GeSi₄Sn₃ (space group P3m1) ((0001) in-plane biaxial strain of +1.6%) was studied in N12, where its average DOS within approximately ±0.2 eV of the Fermi level equals 0.034 states/eV per atom, its elastic strain energy equals 5.772 meV atom⁻¹ and its mean in-plane stress σ_∥ (positive = tensile) equals 2.355 GPa.
Pb₃Se₅Sn₃Te (space group P4mm) was studied in DFT-r2SCAN, where its cell volume per atom equals 30 A^3/atom.
Within DFT-HSE06, Cu₂La₂S₅ (space group P4₂/m) is found to have a ΔH_f of -1.3 eV per atom.
Within vdW-DF3-opt2, HfN₂SiTi₄ (space group P6̄m2) is found to have an average DOS within approximately ±0.2 eV of the Fermi level of 0.661 states/eV per atom.
Within r²SCAN+D3(BJ), Hf₃S₂SeTaTe₅ (space group Pm) ((010) in-plane biaxial strain of -3%) is found to have a cell volume per atom of 26 A^3/atom.
AgAlMgSe₃ (space group Cc) was studied in DFT-PBEsol (remark: doubtful: it relaxed to a cell whose proportions differ from the given one's by over 8%), where its hole eff. mass (directional harmonic avg.) equals 0.543 m0 and its ΔE relative to the Cm ordered structure (71% unlike pairs) equals -8.485 meV atom⁻¹.
HgInN₃O₆ (space group R3) was studied in DFT-HSE06, where its calculated density equals 4.475 g/cc, its average distance from each atom to its closest neighbor equals 1.500 Å, its lattice parameter along the a axis equals 7.826 Å, its lattice parameter c equals 9.516 Å and its mean distance d_avg of the 6 nearest atoms from the In site equals 2.960 Å.
As₈Ga₃In₅ (space group Pmm2) (Pmm2-ordered, unlike-pair fraction 54%) was studied in DFT-r2SCAN, where its cell volume per atom equals 26 A^3/atom.
CoPd4Zn (space group P4/mmm) was studied in rVV10, where its cell volume per atom equals 15 A^3/atom.
Within DFT-PBEsol, Fe₃Ir₈ (space group C2/m) is found to have a net magnetic moment μ of 0.6 μB/atom.
AlGa₂N₄Sc (space group Pm) (at 6 gigapascals) was studied in DFT-r2SCAN, where its cell volume per atom equals 12 A^3/atom.
Within GFN1-xTB (tight binding), IrTi₈ (space group I4/mmm) (at 12 gigapascals) is found to have a cell volume per atom of 16 A^3/atom.
CdSc2O4 (space group P-42m) was studied in TM, where its ΔH_f equals -2.5 eV per atom.
Within rVV10, Br₂CSe₄ (space group Pna2₁) is found to have a hole eff. mass (directional harmonic avg.) of 3.275 m0.
Within DFT-r2SCAN, Hf₃Pt (space group Pm3̄n) is found to have a calculated density of 15.68 g/cc, an average distance from each atom to its closest neighbor of 2.764 Å, a lattice parameter along the a axis of 5.369 Å and a mean distance d_avg of the 12 nearest atoms from the Pt site of 3.001 Å.
Hg₅Se₅TeZn (space group P3) ((0001) in-plane biaxial strain of +1%) was studied in DFT-r2SCAN, where its cell volume per atom equals 30 A^3/atom.
HgIn₄Te₃ (space group Cmmm) was studied in DFT-r2SCAN (remark: doubtful), where its energy relative to the P2/c ordering equals 8.137 meV atom⁻¹.
Within DFT-PBEsol, Sr3SiO (space group Pnma) (+2.4% biaxial strain in the (001) plane) is found to have a calculated lowest direct bandgap of 0.309 eV. Experimentally, unstrained Sr3SiO (Pnma) has a band gap of 0.84 eV (powder, diffuse reflectance).
Li₂MgSe₄Sn (space group I4̄) was studied in PBEsol+SOC, where its hole eff. mass (directional harmonic avg.) equals 0.474 m0.
CFe₂ScTi (space group P4/mmm) was studied in PET-OMat-S (machine-learned potential), where its compression modulus equals 142 GPa.
Within DFT-r2SCAN, CaCoS2O8 (space group C2/m) (+1% uniaxial strain along [100]) is found to have a net magnetic moment μ of 0.2 μB/atom.
Within PET-OMat-S (machine-learned potential), AuGaNiTi (space group F4̄3m) is found to have a cell volume per atom of 15 A^3/atom.
Within DFT-PBEsol, As₂Ga₃N₂Sb (space group Pm) (cell parameters taken from Ga₃AlN₂As₂) is found to have an average DOS within approximately ±0.2 eV of the Fermi level of 0.244 states/eV per atom.
Within HSE06+D3, 2H-WS2 (space group P63/mmc) (+3.6% shear strain between [1-100] and [0001]) is found to have a calculated band gap of 1.7 eV. In the lab, unstrained WS2 (layer-type, P63/mmc) shows a band gap of 1.35 eV.
Within SOGGA, TaMo2PtSe8 (space group P2/m) is found to have an average DOS within approximately ±0.4 eV of the Fermi level of 0.597 states/eV per atom.
Within DFT-PBEsol, Lu₂Mg₂Pt₃ (space group R3̄m) (cell parameters taken from Mg₂Sc₂Pt₃) is found to have an average DOS within approximately ±0.2 eV of the Fermi level of 0.441 states/eV per atom.
AlC₃Cr₂Ta₂ (space group P6₃/mmc) was studied in EV93, where its average DOS within approximately ±0.4 eV of the Fermi level equals 0.362 states/eV per atom, its spin polarization around the Fermi energy equals 10.67 % and its maximum local spin moment equals 1.451 Bohr magnetons.
Co₂FeGe₄ (space group C2/m) (under biaxial strain of +2.4% in the (001) plane, other dimensions fixed) was studied in DFT-PBEsol, where its average DOS within approximately ±0.2 eV of the Fermi level equals 0.549 states/eV per atom, its spin polarization around the Fermi energy equals -22.63 %, its maximum local spin moment equals 0.384 Bohr magnetons, its elastic strain energy equals 14.30 meV atom⁻¹ and its mean in-plane stress σ_∥ (positive = tensile) equals 6.425 GPa.
Ba2SrIrSe6 (space group Fm-3m) was studied in DFT (LDA) (remark: doubtful: a missing or small moment may come from starting with too little spin, or none), where its average DOS within approximately ±0.2 eV of the Fermi level equals 1.342 states/eV per atom.
AlCo₂Ni (space group P4/mmm) was studied in DFT (LDA), where its net magnetic moment μ equals 0.6 μB/atom.
Within DFT-PBEsol, CdMgSe₂ (space group Amm2) (cell parameters taken from MgCdTe₂) is found to have a hole eff. mass (directional harmonic avg.) of 1.246 m0, a G_VRH of 10.38 GPa, a VRH Young's modulus of 24.43 GPa, a Poisson's ratio (Hill) of 0.177 and a polycrystalline longitudinal sound velocity of 2.699 km/s.
Within PET-MAD-S 1.6 (machine-learned potential), InN₃W (space group Pmc2₁) is found to have a cell volume per atom of 13 A^3/atom.